[r2SCAN with HSE06 band edges] BiSb3O9 [P2_1/m], W incorporated on the Sb sublattice, 2a site at (0, 0, 0): 0–0 transition energy for hole capture starting from charge state 0 = 3.07 eV, lattice relaxation energy for hole capture by the 0 charge state = 0.74 eV, average vibrational quantum for hole capture by a center of charge 0 = 83 meV, lower bound on the HR factor for hole capture at charge 0 = 8.9, crossing-point barrier for nonradiative multiphonon hole capture by the center in charge state 0 = 1.85 eV, emission peak energy for radiative hole capture in charge state 0 = 2.34 eV
[r2SCAN with HSE06 band edges] 2H-zinc sulfide, S on the Zn site, at the allowed chemical potentials that minimize its formation energy: defect formation energy E^f for a mid-gap Fermi level = 2.40 eV
[r2SCAN] CoLa2BaS5(001) [I4/mcm], terminated by a half layer of S over BaCo and, on the other side, terminated by a half layer of S over La2S: mean surface energy γ = 0.79 J m⁻², occupied surface-state energy relative to the VBM = 0.28 eV, average isotropic surface stress (positive = tensile) = -0.2 N/m
[r2SCAN] hcp yttrium(0001), terminated by Y over Y: surface energy = 0.98 J m⁻²
[r2SCAN+rVV10 with HSE06 band edges] ZrCu2Te3 [C2/m], Cu self-interstitial: charge-state transition level (0/+) referenced to the VBM = 0.24 eV, charge-state transition level (0/+) under the CBM = 0.06 eV
[r2SCAN with HSE06 band edges] indium tellurate [P321], Nd incorporated on the In sublattice, Wyckoff position 3e (0.37, 0, 0), at the chemical potential limit most favorable to the defect: defect formation energy ΔH_D,q (q = 0, E_F = E_V) = 0.24 eV
[r2SCAN+U] GaMnBiO5(001) [Pbam], terminated by a half layer of Bi2O2 over MnO2, from the bulk band edges: valence band maximum below the vacuum level = 4.90 eV
[r2SCAN+rVV10 with HSE06 band edges] AlGaTe3 [Cc], Si incorporated on the Ga sublattice (remark: further charges may be stable): 0–0 transition energy for hole capture starting from charge state -1 = 1.00 eV, lattice relaxation energy for hole capture by the -1 charge state = 0.66 eV
[r2SCAN+rVV10] Hg5TeSe4 [P3m1]: distance between the nearest mercury and selenium atoms = 2.65 angstrom, distance between the nearest mercury and tellurium atoms = 2.78 angstrom
[HSE06] strontium titanate(110) [P4mm], terminated by a half layer of O over SrTiO, from the bulk band edges: valence band maximum below the vacuum level = 7.04 eV; vs measured: SrTiO3 (cubic perovskite, Pm-3m): ionisation energy = 7.5 eV ((001) face, photoelectron spectroscopy)
[r2SCAN with HSE06 band edges] Au2Se4O11 [C2/c], Au-site vacancy, 4c site (0.25, 0.25, 0), in equilibrium with the host's decomposition products (remark: further charges may be stable): defect formation energy ΔH_D,q (q = -3, E_F = E_V) = 9.91 eV
[r2SCAN] Sm3NaSiS7(10-10) [P6_3], terminated by a half layer of Na over S (remark: 4f levels left out): isotropic surface stress f (tensile positive) = 0.7 N/m